Ag6LaSr2(10-10) slab [P6/mmm], 21.3 Å thin film
functional: DFT (PBEsol)
remark: doubtful
density of states within about 0.2 eV of the Fermi level: 0.526 states/eV per atom

chalcopyrite ZnGeAs2 [I-42d], Re_Zn center, 1/8 substitution
functional: AM05
remark: doubtful: it includes the strain energy of another functional's geometry
substitution energy: 2.74 eV

Sn4NbTa [I422]
functional: SOGGA
volume: 21.6 Å³/atom

Mo2WNb [Immm]
functional: DFT (PBEsol)
volume: 15.9 Å³/atom

BiSb3Se8 [P1]
functional: r2SCAN+D3(BJ)
mean distance from Bi to its 5 nearest neighbours: 2.893 Å

Ca2IrSn8 [P4/mmm], Sr substituting for Ca, 1 in 8
functional: LAK
density of states within about 0.4 eV of the Fermi level: 0.354 states/eV per atom

Bi2MgBa2 [Cmc2_1]
functional: DFT (PBEsol)
volume: 38.9 Å³/atom

Sn3InNi2 [P4_2/mcm]
functional: r2SCAN+rVV10
formation energy: -0.20 eV/atom

CoNiInSb [P21], (100) surface, 14.6 Å film
functional: r2SCAN-L
density of states within about 0.2 eV of the Fermi level: 0.671 states/eV per atom

Si8C7Ge [Amm2]
functional: r2SCAN meta-GGA
computed gap between filled and empty levels: 0.169 eV

CsLi2Br3 [P-4m2], Se substituting for Br (4-fold site), 1 in 24
functional: DFT (PBEsol)
net spin moment of the cell: 1 μB
largest spin moment on one atom: 0.537 μB

Al5Ti4(110) slab [I4/mmm], 6.1 Å thin film
functional: EAM (force field)
surface energy: 1.30 J/m2

Ni2TiZrGe4 [P4mm], As_Ge center (site 1 of 3), 1/16 substitution
functional: PET-OMAD-S (machine-learned potential)
substitution energy: -0.26 eV

WP2 [Cmc2_1]
functional: HSE06 hybrid DFT
density of states within about 0.4 eV of the Fermi level: 0.130 states/eV per atom

CrTa8 [I4/mmm], neutral v_Ta center (8-fold site), 27 atoms/cell
functional: r2SCAN meta-GGA
density of states within about 0.4 eV of the Fermi level: 1.180 states/eV per atom

GaSrP(110) slab [Pnma], 7.7 Å thin film
functional: r2SCAN meta-GGA
electron affinity: 3.04 eV

VZrTe4, neutral Va_Te center (next to 1 V and 2 Zr) in a sheet, 36-atom cell, μ_i = μ_i(pure element)
functional: r2SCAN meta-GGA
formation energy: 1.54 eV

NiIr2Sc3 [P4/mmm]
functional: PET-OMat-S (machine-learned potential)
volume: 16.5 Å³/atom

InSeO3F(001) slab [P-1], 19.6 Å thin film
functional: vdW-DF3-opt1
electron affinity: 4.26 eV

Sc5Ge2Te2 [Cmce], neutral v_Sc center (14-fold site), 36 atoms/cell
functional: r2SCAN meta-GGA
mean outward shift of the defect site's first shell of neighbours: -0.037 Å
largest shift of a host atom: 0.115 Å

HgAgRbSe2 [C2/m]
functional: SevenNet-0 (machine-learned potential)
remark: doubtful: it relaxed to a cell whose proportions differ from the given one's by over 8%
lowest optical phonon at the zone centre (negative if imaginary): 19.13 cm⁻¹

Hf6NiTe2 [P31m], Se substituting for Te, 1 in 6
functional: MACE-MPA-0 (machine-learned potential)
substitution energy: -0.50 eV

Sr4Ir3PtSi4 [I-42m]
functional: optPBE-vdW
computed band gap: 0.00 eV

Fe2NiGa [F-43m], neutral Ga-on-Fe antisite (next to 4 Fe and 4 Ni), 32-atom cell
functional: rev-vdW-DF2
density of states within about 0.4 eV of the Fermi level: 0.689 states/eV per atom
spin polarisation near the Fermi level: -25.75 %
net spin moment of the cell: 34.44 μB
largest spin moment on one atom: 2.584 μB

HgCd5Mg2Te8 [Cm], neutral v_Te center (site 4 of 6), 32 atoms/cell
functional: r2SCAN meta-GGA
mean outward shift of the defect site's first shell of neighbours: -0.252 Å
largest shift of a host atom: 1.953 Å

ThBa2S6(100) slab [P4_2/nmc], 10.9 Å thin film
functional: HISS
computed smallest direct gap: 2.906 eV
experimental value: bulk ThBa2S6 (P42/nmc): band gap 2.46 eV (optical measurement)

SnInSb(11-20) slab [P3m1], 10.7 Å thin film
functional: DFT-LDA
remark: doubtful: it includes the strain energy of another functional's geometry
surface energy: 0.53 J/m2

Cu2NiIrSc4 [R-3m], neutral v_Cu center, 32 atoms/cell
functional: HSEsol
density of states within about 0.4 eV of the Fermi level: 0.536 states/eV per atom

Ni3CuAuZr [R3m]
functional: EAM (force field)
transverse speed of sound in a polycrystal: 2.275 km/s
elastic Debye temperature: 319.9 K

Mo4TiS8Se2, neutral Ti_Mo center (site 2 of 4) in a sheet, 30-atom cell, μ_i = μ_i(pure element)
functional: PET-MAD-S 1.6 (machine-learned potential)
formation energy: -0.89 eV

Fe4MoV5(110) slab [P4/mmm], 8.2 Å thin film
functional: MACE-MPA-0 (machine-learned potential)
surface energy: 2.42 J/m2

NiTaP(100) slab [Pnma], 6.0 Å thin film
functional: DFT (PBEsol)
surface energy: 2.76 J/m2